HfSe3Sr (space group Amm2) was studied in TASK, where its strong-absorption onset (α = 10 μm⁻¹) equals 2.277 eV, its optical reflectivity at a wavelength of 589 nm equals 27.79 %, its n(589 nm) equals 3.213, its extinction coefficient κ (λ = 589 nm) equals 0.221, its n(193 nm) equals 2.106 and its extinction coefficient κ (λ = 193 nm) equals 1.033. Within PET-OMat-S (machine-learned potential), Cr8N (space group P42/mnm) (remark: without LO-TO splitting) is found to have a maximum zone-center phonon frequency (no LO-TO splitting) of 712 cm^-1. Within PET-OMAD-S (machine-learned potential), Ca3Cu2Hg2P4 (space group P-3m1) is found to have a G_VRH of 28.76 GPa, a modulus of elasticity (Hill average) of 75.26 GPa, an elastic constant C11 of 149.3 GPa, an elastic constant C12 of 47.68 GPa, an elastic constant C13 of 34.36 GPa and an elastic constant C33 of 84.19 GPa. Within rVV10, BCl5GeH3NSi (space group P21/m) (at a pressure of 3 GPa) is found to have a mh* (harmonic average over directions) of 1.944 m_0. Fe9Co2Mn (space group P4/mmm) was studied in DFT-HSE06, where its density of states within about 0.4 eV of the Fermi energy equals 0.379 states/eV per atom, its spin polarization near the Fermi level equals -35.65 %, its elastic constant C11 equals 279.8 GPa, its elastic constant C12 equals 56.95 GPa, its elastic constant C13 equals 109.5 GPa and its elastic constant C33 equals 204.6 GPa. AuCuZn2 (space group Pmmn) (-2.4% biaxial strain in the (001) plane) was studied in DFT-PBEsol, where its lowest zone-centre optic mode frequency (negative when imaginary) equals 63.32 cm^-1. C42H24N16Se2 (space group P-1) was studied in rVV10, where its lowest zone-centre optic mode frequency (negative when imaginary) equals 29.77 cm^-1. Within r2SCAN+D3(BJ), C14H6Br2O2 (space group P-1) (at a pressure of 2 GPa) (remark: doubtful) is found to have an effective mass of electrons of 2.77 m_0. AlCo5Ga4 (space group P4/mmm) was studied in HSE12s+SOC, where its calculated bandgap equals 0.0 eV. Hg2SSe3Zn2 (space group R3m) was studied in DFT-r2SCAN, where its volume per atom equals 25 Å³/atom. CsRhSe2 (space group R-3m) was studied in DD-r2SCANH, where its calculated bandgap equals 1.6 eV. Within MGGAC, Fe2CrCSn (space group P4/mmm) (+1% biaxial strain in the (001) plane) is found to have a density of states within about 0.2 eV of the Fermi energy of 0.713 states/eV per atom, a spin polarization near the Fermi level of -42.50 % and a maximum atom-resolved spin moment of 2.116 μB. Within MACE-MPA-0 (machine-learned potential), Mg2Si (space group Pnma) (at a pressure of 12 GPa) is found to have a volume per atom of 17 Å³/atom. In the lab, Mg2Si (Fm-3m) at ambient pressure shows a volume of 21.34 Å³/atom (diffraction). Within DFT-PBEsol, cubic PbVO3 (space group Pm-3m) (remark: doubtful: the k-mesh, or the interpolation on it, may be too coarse) is found to have a spin polarization near the Fermi level of 16.43 % and a maximum atom-resolved spin moment of 0.301 μB. C14H8S2 (space group P21/c) was studied in r2SCAN+D3(BJ), where its volume per atom equals 11 Å³/atom. In experiments on it, the volume is 11.53 Å³/atom (293 K, diffraction). Within DFT-r2SCAN, AlGaSe3 (space group Pmm2) is found to have a mh* (harmonic average over directions) of 0.832 m_0.